Calculated properties

Task: estimate the PET-MAD-S 1.6 (machine-learned potential) result for the strontium aluminum silicide SrAlSi (I4<sub>1</sub>md).
Answer: mean atomic volume 24.2 Å^3/atom

Task: estimate the PET-OMAD-S (machine-learned potential) result for the lead zinc selenide PbZnSe<sub>2</sub> (Cm).
Answer: mean atomic volume 28.1 Å^3/atom

Q: What does SG4 give for Ba3SrCo2Pd2N2 (Fmmm)?
A: The mean atomic volume is 21.4 Å^3/atom.

Q: What does PBEsol give for zinc blende CdTe?
A: The mean atomic volume is 34.4 Å^3/atom.
When it is measured, the volume is 34.01 Å³/atom (diffraction).

Task: estimate the rVV10 result for the zirconium platinum sulfide ZrPtS<sub>4</sub> (Cm).
Answer: mean atomic volume 20.6 Å^3/atom

Task: estimate the r2SCAN+D3(BJ) result for Be2Br3I (Cm).
Answer: mean atomic volume 29.0 Å^3/atom

Task: estimate the r²SCAN result for rock-salt BaO (Fm-3m) (+1.2% biaxial strain in the (001) plane).
Answer: mean atomic volume 21.6 Å^3/atom

Q: What does SG4 give for the potassium sodium gold antimonide KNa<sub>2</sub>Au<sub>3</sub>Sb<sub>2</sub> (R-3m)?
A: The mean atomic volume is 25.5 Å^3/atom.

Task: estimate the BEEF-vdW result for Hf<sub>2</sub>SiAs<sub>3</sub> (P-4m2).
Answer: mean atomic volume 18.4 Å^3/atom

Q: What does SCAN+rVV10 give for ordered Rb<sub>1.5</sub>K<sub>0.5</sub>S (P-4m2)?
A: The mean atomic volume is 37.0 Å^3/atom.

Q: What does PET-OMat-S (machine-learned potential) give for Hg<sub>3</sub>CdTe<sub>2</sub>Se<sub>2</sub> (C2)?
A: The mean atomic volume is 33.6 Å^3/atom.

Q: What does MS1 give for TiSi3C4 (Pmm2)?
A: The mean atomic volume is 11.1 Å^3/atom.

Q: What does r2SCAN-L give for TiCuPtAl (F-43m)?
A: The mean atomic volume is 14.4 Å^3/atom.

Q: What does WC give for Y<sub>4</sub>InZn intermetallic (P4/mmm)?
A: The mean atomic volume is 26.2 Å^3/atom.

Task: estimate the LDA result for W2OF8 (C2/m) (+3.6% biaxial strain in the (001) plane).
Answer: mean atomic volume 14.6 Å^3/atom

Task: estimate the LDA result for MgHgTe2 (Pmn21).
Answer: mean atomic volume 30.0 Å^3/atom